First-principles data

alpha-P4S3 [Pnma] by vdW-DF-cx -> a-axis length 10.289 Å, b lattice parameter 9.432 Å, lattice parameter c 13.540 Å [measured: a = 10.456, b = 9.548, c = 13.625 Å (diffraction, on the paper's own axes)]
monazite EuPO4 by AM05 -> a-axis length 6.358 Å, b lattice parameter 6.925 Å, lattice parameter c 8.053 Å, β angle 125.88 degrees [measured: b = 6.864 Å (powder X-ray diffraction, on the paper's own axes)]
ZnErCsTe3 [Cmcm] by revTPSS -> a-axis length 4.354 Å, b lattice parameter 17.202 Å, lattice parameter c 11.506 Å [measured: a = 4.36, b = 16.706, c = 11.534 Å (153 K, diffraction, on the paper's own axes)]
NaCl-type UN by RPBE -> a-axis length 4.897 Å [measured: a = 4.889 Å (polycrystal, 92.2% dense, X-ray diffraction)]
EuF3 [Pnma] by LAK -> a-axis length 6.697 Å, b lattice parameter 7.066 Å, lattice parameter c 4.379 Å [measured: a = 6.616, b = 7.013, c = 4.392 Å (diffraction, on the paper's own axes)]
Ti2La2O7 [P21] by DFT (PBE) -> a-axis length 7.787 Å, b lattice parameter 5.608 Å, lattice parameter c 13.254 Å, β angle 98.50 degrees [measured: a = 7.81, b = 5.55, c = 13.02 Å (X-ray diffraction, on the paper's own axes)]
TaCl3 [C2/m] by BEEF-vdW -> a-axis length 6.305 Å, b lattice parameter 9.988 Å, lattice parameter c 6.688 Å, β angle 106.41 degrees
cubic Laves phase Ir2La by r2SCAN0 -> a-axis length 7.656 Å [measured: a = 7.694 Å (single crystal, single-crystal X-ray diffraction)]